Computed values

1. delafossite CuInO$_{2}$ [No. 166]: r²SCAN+rVV10 atomic volume 13.5 Å³/atom [experiment: volume 13.60 Å³/atom (diffraction)]
2. tetragonal Li$_{4}$ZrS$_{4}$ [No. 121]: optB88-vdW (remark: without LO-TO splitting) maximum zone-center phonon frequency (no LO-TO splitting) 458 cm⁻¹